L12 AuCu3 (Pm-3m) by r2SCAN+SOC → DOS near EF (about ±0.4 eV) 0.281 states/eV per atom
ordered In0.25Ga0.75N (Pmm2), phosphorus atom occupying a nitrogen lattice site (next to 2 Ga and 2 In), 1 in 16 by DFT (LDA) (remark: doubtful: it includes the strain energy of another functional's geometry) → energy of substitution 2.13 eV
PtPdSe4 (C2/m), two-dimensional structure, 1 layer by HSE06+D3(BJ) → computed lowest direct band-gap energy E_dir 1.601 eV
Mg5In (C2/m), aluminum atom occupying a magnesium lattice site (site 3 of 3), 1 in 45 by DFT-PBEsol → DOS near EF (about ±0.4 eV) 0.399 states/eV per atom
Sn2Ge3C(1 0 0) slab (Imm2), 7.8 Å film by DFT-PBEsol → surface energy σ 0.65 J/m2
Hf2RuSi2 (C2/m), neutral ruthenium vacancy, 30-atom cell, from the pure elements by SOGGA (remark: doubtful: it includes the strain energy of another functional's geometry) → E_f 2.47 eV
LaScPd2 (P4/mmm) by DFT-PBEsol → formation energy per atom -0.78 eV per atom
Ag5Al, (11-20) film, about 9 Å thick ({110} on the underlying cubic axes), with Au for the outermost Ag by MS-B86bl → workfunction 4.67 eV
Rb4NiO4 (C2/m), (010) surface, 12.7 Å film by r2SCAN+rVV10 → highest spin magnetic moment among all atomic sites 0.923 μ_B
Zr4FeAg (P4/mcc) by PET-OMat-S (machine-learned potential) → formation energy per atom -0.12 eV per atom
Ta2W2C3Si(0 1 0) slab (C2/m), 7.7 Å film by TM → DOS near EF (about ±0.2 eV) 0.453 states/eV per atom
ZrBrCl (R3m), sheet, 1 layer by r2SCAN+D3(BJ) → electron effective mass m* 0.93 m_0
Y6UO12 (R-3) by hybrid DFT (HSE06) → computed largest energy gap near the Fermi level 3.772 eV, computed highest occupied to lowest unoccupied eigenvalue gap 3.772 eV
ScTiGe4, (010) film, about 9 Å thick (on the ordered crystal's own axes), with Lu for the outermost Sc by DFT-PBEsol → workfunction 4.31 eV
RhAl3(0001) slab (P63/mmc), 3.9 Å film by DFT (r2SCAN) → computed VBM–CBM gap 0.00 eV
AlB2-type ScZn2 by hybrid DFT (HSE06) → computed VBM–CBM gap 0.00 eV
Mg4IrPtSi2 (P-6m2), neutral silicon vacancy (next to 3 Pt), 32-atom cell, from the pure elements by vdW-DF3-opt1 (remark: doubtful: it includes the strain energy of another functional's geometry) → E_f 1.52 eV
Si5C (P2/m), arsenic atom occupying a silicon lattice site (site 3 of 5), 1 in 20 by vdW-DF2 (remark: doubtful: it includes the strain energy of another functional's geometry) → energy of substitution 0.33 eV
ε-indium(II) selenide by hybrid DFT (HSE06) → computed largest energy gap near the Fermi level 1.163 eV, computed highest occupied to lowest unoccupied eigenvalue gap 1.163 eV; vs observed: band gap = 1.31 eV (4 K, near-band-edge photoluminescence peak)
NbMoS3Se (Cm), two-dimensional structure, 1 layer by r2SCAN+D3(BJ) → net magnetization 0.00 μB per atom
half-Heusler HfPtPb(1 1 0) slab, 4.5 Å film by DFT (r2SCAN) → ionization energy 3.91 eV
CaMnNiP2 (I-4m2), neutral phosphorus vacancy, 25-atom cell by DFT-PBEsol → DOS near EF (about ±0.4 eV) 0.614 states/eV per atom, spin polarization near the Fermi level -0.97 %, cell spin magnetic moment 5.128 μ_B, highest spin magnetic moment among all atomic sites 2.685 μ_B
Chevrel phase CaMo6S8 by GFN1-xTB (tight binding) → DOS near EF (about ±0.4 eV) 0.690 states/eV per atom
Ta3W2Mo (Cmmm), Ag substituting for Mo, 25% Ag by DFT (r2SCAN) → DOS near EF (about ±0.4 eV) 0.643 states/eV per atom
Zn3Ta2NbF18 (Immm) by DFT (r2SCAN) (remark: doubtful: the cell and its end members may not have kept one structure) → energy of mixing ΔE_mix (reference states: ZnNbF6 and ZnTaF6, both in space group Fm-3m) -7.474 meV per atom
Mn2GeI6 (P-31m), neutral manganese vacancy, 27-atom cell by DFT (LDA) (remark: not the ground state) → cell spin magnetic moment 23 μ_B, highest spin magnetic moment among all atomic sites 4.590 μ_B
Sc2CrH6 (Fm-3m) by PET-OMat-S+D3(BJ) (machine-learned potential) → volume per atom 7.5 A^3/atom
Rh7In (Fm-3m) by DFT-PBEsol → DOS near EF (about ±0.4 eV) 1.078 states/eV per atom
LiCaGaN2(0 1 0) slab (P21/c), 13.8 Å film by r2SCAN+D4 → surface energy σ 1.60 J/m2
Mn3WO6 (R-3) by LDA+U (remark: not the ground state) → highest spin magnetic moment among all atomic sites 4.466 μ_B; vs observed: Mn3WO6 (Ni3TeO6-type, R3): ordered moment = 4.2 μB (for Mn, 5 K, neutron powder diffraction)
Ag3SeF2 (Immm), (010) surface, 7.7 Å film by DFT (r2SCAN) → surface energy σ 0.37 J/m2
La2ScTiO6 (P21/c) by WC → DOS near EF (about ±0.4 eV) 0.322 states/eV per atom, spin polarization near the Fermi level 72.52 %, highest spin magnetic moment among all atomic sites 0.680 μ_B